First-principles data

MnSb2F12 (P-1), sheet, 1 layer by DFT-LDA -> largest local magnetic moment (spin contribution) 4.829 μ_B
MnFeNi2 (110) (No. 99), t_film = 3.5 Å by DFT (PBE) (remark: doubtful) -> largest local magnetic moment (spin contribution) 3.741 μ_B
CrSiTe3 (No. 148), freestanding sheet, 1-layer-thick film by DFT-LDA -> largest local magnetic moment (spin contribution) 2.854 μ_B
FeNiO2 (No. 123) by revTPSS -> largest local magnetic moment (spin contribution) 3.752 μ_B
LaSi2NbO8 (No. 119), In dopant on a Si site (In_Si) (site 2 of 2), site fraction 1/8 by DFT (r2SCAN) -> largest local magnetic moment (spin contribution) 0.064 μ_B
Sr3CdIrO6 (R-3c) by DFT (r2SCAN) -> largest local magnetic moment (spin contribution) 0.429 μ_B
MnSO4 (Cmcm) by rSCAN -> largest local magnetic moment (spin contribution) 4.496 μ_B; vs lab value: ordered moment 4.8 μB (for Mn, 4.2 K, neutron powder diffraction)
CoAl2O4 (No. 227) by WC -> largest local magnetic moment (spin contribution) 2.571 μ_B; vs lab value: ordered moment 1.9 μB (spinel, for Co, collinear, along [001])
SiGe (No. 156), neutral Si monovacancy (V_Si), 36 atoms/cell by hybrid DFT (HSE06) -> largest local magnetic moment (spin contribution) 0.000 μ_B
H4FeMnO4 (No. 10), freestanding sheet, 2-layer by rVV10 (remark: not the ground state) -> largest local magnetic moment (spin contribution) 4.169 μ_B
SnSi3 (No. 160), P dopant on a Si site (P_Si) (next to 4 Si), site fraction 1/21 by hybrid DFT (HSE06) -> largest local magnetic moment (spin contribution) 0.060 μ_B
Hf12AsS20Se3 (R3) by PBE+D3(BJ) (remark: doubtful) -> largest local magnetic moment (spin contribution) 0.039 μ_B
monoclinic CrCl3, freestanding sheet, 1-layer-thick film by DFT-LDA -> largest local magnetic moment (spin contribution) 2.717 μ_B
HfTi2NbO8 (No. 21) by DFT (PBE) -> largest local magnetic moment (spin contribution) 0.279 μ_B, energy of mixing ΔE_mix (reference states: HfTi3O8 and HfNb3O8, both in space group C222) -30.01 meV atom⁻¹
Cs2MgTiBr6 (No. 164) by DFT (PBE) -> largest local magnetic moment (spin contribution) 1.535 μ_B
CsTiBr3 (No. 194) by DFT (PBE) -> largest local magnetic moment (spin contribution) 1.126 μ_B